compound  space group  system  method  remark  result  experimental value
Y4Zr3O12  P-1  -  DFT-HSE06  -  calculated minimum direct band gap 5.96 eV; calculated band gap with SOC 5.83 eV  -
B4 MgSe  -  -  DFT-r2SCAN  -  bulk modulus K 49 GPa  MgSe (Fm-3m): bulk modulus = 62.8 GPa (powder, energy-dispersive X-ray diffraction under pressure)
chalcopyrite CuBSe2  -  -  DFT-HSE06  -  calculated band gap 2.36 eV  -
NbGe2  P6222  (0001) surface, slab: large  DFT-r2SCAN  -  meta-GGA (r2SCAN) adsorption energy for *F -1.592 eV  -
CuScSe2  C2/m  -  r2SCAN+rVV10  -  shear modulus G 35 GPa; Young's modulus E 88 GPa  -
BaSr2O3(10-12) surface  P-3m1  -  DFT-r2SCAN  -  ionization potential (IP) 3.56 eV  -
TiNbAlC  P-3m1  -  DFT-r2SCAN  -  atomic volume 14.2 Å^3/atom  -
YNiGa2(010) surface  Cmcm  -  RPBE  -  RPBE molecular adsorption energy of N2 -0.29 eV  -
CuInTeS  Cc  -  DFT-HSE06  -  calculated band gap 1.09 eV  -
Pb8Ge7VF48  P-1  -  DFT-r2SCAN  the magnetic order is undecided  net magnetic moment μ 0.02 Bohr magnetons per atom  -
Zr2SnSi3  C2221  -  DFT-r2SCAN  -  net magnetic moment μ 0.00 Bohr magnetons per atom  -
LaAuGe  P63mc  -  DFT-r2SCAN  -  theoretical density 9.48 g cm⁻³; energy relative to competing phases -44 meV per atom; cohesion energy 4.71 eV per atom; N(EF) 0.19 per eV per atom  -